{"compound": "Co", "space_group": "Fm-3m", "experiment": "Co (cubic close-packed (fcc), nanocrystalline, Fm-3m): ordered moment = 1.8 μB (film, 21.6 nm, for Co, 300 K, SQUID magnetometry)", "method": "PBE", "N(E) within ~0.2 eV of EF [states/eV per atom]": 1.087, "mean carrier speed at the Fermi energy [10⁵ m/s]": 3.897, "maximum local spin moment [Bohr magnetons]": 1.663}
{"compound": "Fe", "space_group": "Fm-3m", "method": "r2SCAN", "remark": "doubtful", "N(E) within ~0.2 eV of EF [states/eV per atom]": 1.543, "mean carrier speed at the Fermi energy [10⁵ m/s]": 3.891}
{"compound": "MgCuSe₂", "space_group": "R3m, #160", "system": "ε_[0001] = +2%, uniaxial", "method": "RPBE", "N(E) within ~0.2 eV of EF [states/eV per atom]": 0.712, "mean carrier speed at the Fermi energy [10⁵ m/s]": 2.965, "ΔE vs. the undeformed cell [meV per atom]": 1.436, "σ (uniaxial, tension positive) [GPa]": 0.963}
{"compound": "Bi₂Cd", "space_group": "I4₁22, #98", "method": "r2SCAN", "remark": "doubtful", "N(E) within ~0.2 eV of EF [states/eV per atom]": 0.086}
{"compound": "CsCl-type MgLi", "method": "PBEsol", "N(E) within ~0.2 eV of EF [states/eV per atom]": 0.412, "mean carrier speed at the Fermi energy [10⁵ m/s]": 9.208, "isotropic shear modulus μ (Hill approximation) [GPa]": 17.21, "VRH Young's modulus [GPa]": 42.51, "elastic stiffness c11 [GPa]": 36.80, "elastic stiffness c12 [GPa]": 21.67}
{"compound": "Cu₂Ir", "space_group": "P3̄m1, #164", "system": "under biaxial strain of -4.5% in the (0001) plane", "method": "PBE", "N(E) within ~0.2 eV of EF [states/eV per atom]": 0.578, "ΔE vs. the undeformed cell [meV per atom]": 87.95, "mean in-plane stress σ∥ (positive = tensile) [GPa]": -26.39}
{"compound": "BiZnCu₆", "space_group": "Pmm2, #25", "system": "(010)-plane biaxial strain: +2%, cell clamped out of plane", "method": "PBE", "N(E) within ~0.2 eV of EF [states/eV per atom]": 0.303, "ΔE vs. the undeformed cell [meV per atom]": 6.885, "mean in-plane stress σ∥ (positive = tensile) [GPa]": 3.924}
{"compound": "InBAs₂", "space_group": "P4̄m2, #115", "method": "LDA", "N(E) within ~0.2 eV of EF [states/eV per atom]": 0.040}
{"compound": "PbHgTi₄C₂", "space_group": "P6̄m2, #187", "system": "under biaxial strain of +0.5% in the (112̄0) plane", "method": "PBEsol", "N(E) within ~0.2 eV of EF [states/eV per atom]": 0.411, "ΔE vs. the undeformed cell [meV per atom]": 0.675, "mean in-plane stress σ∥ (positive = tensile) [GPa]": 1.460}
{"compound": "Ag2NiSn", "space_group": "Pm", "method": "PBEsol", "N(E) within ~0.2 eV of EF [states/eV per atom]": 0.409}
{"compound": "ordered Zr₀.₅Ti₀.₅N", "space_group": "P4/mmm, #123", "method": "PBEsol", "N(E) within ~0.2 eV of EF [states/eV per atom]": 0.408}
{"compound": "ErGa3", "space_group": "Pm-3m", "system": "at 10 GPa", "method": "AM05+U", "N(E) within ~0.2 eV of EF [states/eV per atom]": 0.385, "mean carrier speed at the Fermi energy [10⁵ m/s]": 7.205, "spin polarization near the Fermi level [%]": -10.00, "maximum local spin moment [Bohr magnetons]": 2.973}
{"compound": "VTi", "space_group": "P6̄m2, #187", "method": "LDA", "N(E) within ~0.2 eV of EF [states/eV per atom]": 1.845, "mean carrier speed at the Fermi energy [10⁵ m/s]": 2.363}
{"compound": "AlZnLa₆C₂", "space_group": "P4/mmm, #123", "method": "LDA", "N(E) within ~0.2 eV of EF [states/eV per atom]": 1.077}
{"compound": "Pd₂YB₂C", "space_group": "I4/mmm, #139", "method": "PBEsol", "N(E) within ~0.2 eV of EF [states/eV per atom]": 0.430, "direction-averaged Drude plasma frequency [eV]": 5.050, "in-plane Drude plasma frequency [eV]": 4.927, "intraband plasma energy for polarisation parallel to the c axis [eV]": 5.289, "⟨ρλ⟩ (orientational average) [10⁻¹⁶ Ω m²]": 10.40, "basal-plane ρλ [10⁻¹⁶ Ω m²]": 10.79}
{"compound": "W₂MoTa", "space_group": "Pmmm, #47", "system": "constrained to the TaNbW₂ lattice", "method": "WC", "N(E) within ~0.2 eV of EF [states/eV per atom]": 0.416, "mean carrier speed at the Fermi energy [10⁵ m/s]": 7.348}